DFT results

Q: What does LDA give for CaRu2Ge2 (space group I4/mmm)?
A: The D(E) averaged from about 0.2 eV below to about 0.2 eV above E_F is 0.473 states/eV per atom.

Task: estimate the LDA result for Heusler AlNi2Zr.
Answer: D(E) averaged from about 0.2 eV below to about 0.2 eV above E_F 0.782 states/eV per atom and average band velocity magnitude at E_F 3.416 10⁵ m/s

Q: What does vdW-DF-C09 give for Ca3SiN (space group Pm-3m) (on the lattice of Ca3GeN)?
A: The D(E) averaged from about 0.2 eV below to about 0.2 eV above E_F is 0.755 states/eV per atom.

Task: estimate the PBEsol result for MoB (space group #187).
Answer: D(E) averaged from about 0.2 eV below to about 0.2 eV above E_F 0.907 states/eV per atom and average band velocity magnitude at E_F 4.249 10⁵ m/s

Q: What does r2SCAN give for B2 CdSc (space group #221)?
A: The D(E) averaged from about 0.2 eV below to about 0.2 eV above E_F is 0.842 states/eV per atom, the average band velocity magnitude at E_F is 4.106 10⁵ m/s, the ħω_p (directional average) is 4.399 eV and the bulk resistivity × MFP, directional mean is 11.78 10⁻¹⁶ Ω m².

Q: What does r2SCAN give for β-Sn (space group I41/amd)?
A: The D(E) averaged from about 0.2 eV below to about 0.2 eV above E_F is 0.444 states/eV per atom, the average band velocity magnitude at E_F is 13.31 10⁵ m/s, the ħω_p (directional average) is 9.047 eV, the intraband plasma energy for polarisation parallel to the basal plane is 9.259 eV, the Drude ħω_p (c-axis component) is 8.606 eV and the bulk resistivity × MFP, directional mean is 8.585 10⁻¹⁶ Ω m².

Q: What does PBE+SOC give for AlTi (space group #164)?
A: The D(E) averaged from about 0.2 eV below to about 0.2 eV above E_F is 0.752 states/eV per atom and the average band velocity magnitude at E_F is 3.713 10⁵ m/s.

Q: What does LDA give for NiAs-type CuSn (space group #194) (uniaxially strained by +2% along [0001])?
A: The D(E) averaged from about 0.2 eV below to about 0.2 eV above E_F is 0.324 states/eV per atom, the average band velocity magnitude at E_F is 11.60 10⁵ m/s and the strain energy is 2.721 meV per atom.

Task: estimate the BLYP result for A15 AlMo3 (space group #223) (at the lattice parameters of Mo3Ga).
Answer: D(E) averaged from about 0.2 eV below to about 0.2 eV above E_F 0.494 states/eV per atom

Q: What does PBEsol give for RhLaSi3 (space group #107) (at the lattice parameters of LaRhGe3)?
A: The D(E) averaged from about 0.2 eV below to about 0.2 eV above E_F is 0.369 states/eV per atom, the ħω_p (directional average) is 3.852 eV, the intraband plasma energy for polarisation parallel to the basal plane is 3.928 eV, the Drude ħω_p (c-axis component) is 3.694 eV, the bulk resistivity × MFP, directional mean is 18.65 10⁻¹⁶ Ω m² and the resistivity–mean free path product in the basal plane is 18.38 10⁻¹⁶ Ω m².

Q: What does r2SCAN give for SrGe2 (space group #191)?
A: The D(E) averaged from about 0.2 eV below to about 0.2 eV above E_F is 0.424 states/eV per atom, the average band velocity magnitude at E_F is 7.358 10⁵ m/s, the ħω_p (directional average) is 5.282 eV, the intraband plasma energy for polarisation parallel to the basal plane is 5.974 eV, the Drude ħω_p (c-axis component) is 3.512 eV and the bulk resistivity × MFP, directional mean is 14.98 10⁻¹⁶ Ω m².

Task: estimate the WC result for Ag2LiSi (space group #225).
Answer: D(E) averaged from about 0.2 eV below to about 0.2 eV above E_F 0.237 states/eV per atom and average band velocity magnitude at E_F 11.11 10⁵ m/s

Q: What does PBEsol give for AlCu3 (space group P-6m2) (on the lattice of NiCu3)?
A: The D(E) averaged from about 0.2 eV below to about 0.2 eV above E_F is 0.259 states/eV per atom, the average band velocity magnitude at E_F is 7.885 10⁵ m/s, the ħω_p (directional average) is 7.416 eV, the intraband plasma energy for polarisation parallel to the basal plane is 7.101 eV, the Drude ħω_p (c-axis component) is 8.010 eV and the bulk resistivity × MFP, directional mean is 9.007 10⁻¹⁶ Ω m².

Task: estimate the WC result for fluorite-type Ga2Pt (at the lattice parameters of AuGa2).
Answer: D(E) averaged from about 0.2 eV below to about 0.2 eV above E_F 0.460 states/eV per atom and average band velocity magnitude at E_F 8.939 10⁵ m/s

Task: estimate the PBEsol result for Al (space group #225) (uniaxially strained by +2% along [001]).
Answer: D(E) averaged from about 0.2 eV below to about 0.2 eV above E_F 0.405 states/eV per atom, average band velocity magnitude at E_F 14.43 10⁵ m/s, ħω_p (directional average) 12.43 eV, intraband plasma energy for polarisation parallel to the basal plane 12.33 eV, Drude ħω_p (c-axis component) 12.63 eV and bulk resistivity × MFP, directional mean 5.055 10⁻¹⁶ Ω m²
Measurements on unstrained Al (Fm-3m) find a plasma energy of 15.2 eV (from fit of measured dielectric function to free-electron model, optical), a plasma energy of 14.98 eV, a plasma energy of 14.8 eV and a product of resistivity and mean free path of 7.6 10⁻¹⁶ Ω m² (single crystal, by Fuchs' model, residual resistivity against thickness).

Q: What does PBEsol give for AgCd (space group Pm-3m) (-1.2% uniaxial strain along [111])?
A: The D(E) averaged from about 0.2 eV below to about 0.2 eV above E_F is 0.245 states/eV per atom, the average band velocity magnitude at E_F is 15.57 10⁵ m/s, the ħω_p (directional average) is 9.222 eV, the intraband plasma energy for polarisation parallel to the basal plane is 9.187 eV, the Drude ħω_p (c-axis component) is 9.291 eV and the bulk resistivity × MFP, directional mean is 8.925 10⁻¹⁶ Ω m².

Q: What does PBEsol give for cubic TiH2?
A: The D(E) averaged from about 0.2 eV below to about 0.2 eV above E_F is 0.561 states/eV per atom, the average band velocity magnitude at E_F is 1.952 10⁵ m/s, the ħω_p (directional average) is 2.962 eV and the bulk resistivity × MFP, directional mean is 10.63 10⁻¹⁶ Ω m².

Q: What does WC give for C15 Laves phase Rh2Ba?
A: The D(E) averaged from about 0.2 eV below to about 0.2 eV above E_F is 1.276 states/eV per atom and the largest single-site spin moment (m_max) is 0.000 Bohr magnetons.

Q: What does PBEsol give for δ-WN (space group P-6m2)?
A: The D(E) averaged from about 0.2 eV below to about 0.2 eV above E_F is 0.500 states/eV per atom, the average band velocity magnitude at E_F is 7.217 10⁵ m/s, the ħω_p (directional average) is 8.533 eV, the intraband plasma energy for polarisation parallel to the basal plane is 8.298 eV, the Drude ħω_p (c-axis component) is 8.983 eV and the bulk resistivity × MFP, directional mean is 5.192 10⁻¹⁶ Ω m².

Task: estimate the PBEsol result for B20 AlPt (space group #198).
Answer: D(E) averaged from about 0.2 eV below to about 0.2 eV above E_F 0.210 states/eV per atom, arithmetic mean of the Voigt and Reuss shear moduli 81.09 GPa, modulus of elasticity (Hill average) 214.8 GPa, elastic stiffness constant C11 319.7 GPa, elastic stiffness constant C12 145.7 GPa and elastic stiffness constant C44 77.37 GPa

Q: What does PBE give for Ti2CGe MAX phase (under biaxial strain of +1% in the (0001) plane)?
A: The D(E) averaged from about 0.2 eV below to about 0.2 eV above E_F is 0.400 states/eV per atom.

Q: What does PBEsol give for Hf2CP (space group R-3m)?
A: The D(E) averaged from about 0.2 eV below to about 0.2 eV above E_F is 0.300 states/eV per atom, the average band velocity magnitude at E_F is 6.970 10⁵ m/s, the ħω_p (directional average) is 5.250 eV, the intraband plasma energy for polarisation parallel to the basal plane is 5.922 eV, the Drude ħω_p (c-axis component) is 3.540 eV and the bulk resistivity × MFP, directional mean is 12.84 10⁻¹⁶ Ω m².

Task: estimate the r2SCAN result for AlCuTi (space group #107).
Answer: D(E) averaged from about 0.2 eV below to about 0.2 eV above E_F 0.652 states/eV per atom, average band velocity magnitude at E_F 3.286 10⁵ m/s, arithmetic mean of the Voigt and Reuss shear moduli 70.06 GPa, modulus of elasticity (Hill average) 178.9 GPa, elastic stiffness constant C11 184.2 GPa and elastic stiffness constant C12 105.8 GPa

Task: estimate the r2SCAN result for NbIr (space group Pmma) (on the lattice of WIr).
Answer: D(E) averaged from about 0.2 eV below to about 0.2 eV above E_F 0.838 states/eV per atom, ħω_p (directional average) 6.882 eV and bulk resistivity × MFP, directional mean 6.655 10⁻¹⁶ Ω m²

Task: estimate the LDA result for SnPb2Li (space group #225).
Answer: D(E) averaged from about 0.2 eV below to about 0.2 eV above E_F 0.564 states/eV per atom and average band velocity magnitude at E_F 7.940 10⁵ m/s

Q: What does r2SCAN give for body-centered tetragonal In (under uniaxial strain of +2.4% in the [100] direction, other dimensions fixed)?
A: The D(E) averaged from about 0.2 eV below to about 0.2 eV above E_F is 0.435 states/eV per atom, the average band velocity magnitude at E_F is 15.39 10⁵ m/s, the ħω_p (directional average) is 10.74 eV, the bulk resistivity × MFP, directional mean is 7.080 10⁻¹⁶ Ω m² and the uniaxial stress (+ tensile, − compressive) is 0.902 GPa.
Experimentally, unstrained In (I4/mmm) has a plasma energy of 10.9 eV (unrestricted Drude plus two-Lorentz fit).

Task: estimate the r2SCAN+SOC result for TiIn2 (space group I4/mmm) (remark: doubtful).
Answer: D(E) averaged from about 0.2 eV below to about 0.2 eV above E_F 0.415 states/eV per atom

Q: What does WC give for WTa2CN2 (space group #187)?
A: The D(E) averaged from about 0.2 eV below to about 0.2 eV above E_F is 0.273 states/eV per atom.

Q: What does r2SCAN give for Ga3Pt2 (space group #164) ((0001) in-plane biaxial strain of +1.5%, no out-of-plane cell relaxation)?
A: The D(E) averaged from about 0.2 eV below to about 0.2 eV above E_F is 0.232 states/eV per atom, the ħω_p (directional average) is 5.273 eV, the intraband plasma energy for polarisation parallel to the basal plane is 5.729 eV, the Drude ħω_p (c-axis component) is 4.213 eV, the bulk resistivity × MFP, directional mean is 16.82 10⁻¹⁶ Ω m² and the resistivity–mean free path product in the basal plane is 14.76 10⁻¹⁶ Ω m².

Task: estimate the r2SCAN result for Pt (space group #225).
Answer: D(E) averaged from about 0.2 eV below to about 0.2 eV above E_F 1.737 states/eV per atom, average band velocity magnitude at E_F 4.388 10⁵ m/s, arithmetic mean of the Voigt and Reuss shear moduli 50.89 GPa, modulus of elasticity (Hill average) 143.8 GPa, elastic stiffness constant C11 331.6 GPa and elastic stiffness constant C12 243.7 GPa
In experiments on it, the shear modulus is 63 GPa, the Young's modulus is 168 GPa (293 K), the C11 is 346.7 GPa (fcc, 298 K) and the C12 is 250.7 GPa (single crystal, 300 K).

Q: What does LDA give for L12 Al3Sc (under 15 GPa pressure)?
A: The D(E) averaged from about 0.2 eV below to about 0.2 eV above E_F is 0.268 states/eV per atom and the average band velocity magnitude at E_F is 8.427 10⁵ m/s.

Task: estimate the AM05 result for Pd2CaSi2 (space group #139).
Answer: D(E) averaged from about 0.2 eV below to about 0.2 eV above E_F 0.528 states/eV per atom